First-principles data

* stibnite-type bismuth sulphide: r2SCAN+rVV10 computed band gap 1.59 eV [lab value: band gap = 1.3 eV (orthorhombic)]
* Ca₁₂ThTi₁₁(BO₃)₂₄ [P-1]: DFT-r2SCAN computed band gap 3.50 eV
* LaAu₂AlGe (lanthanum gold aluminum germanide) [P4/nmm]: DFT-r2SCAN computed band gap 0.00 eV
* GST-124 [R3m]: DFT-HSE06 computed band gap 0.40 eV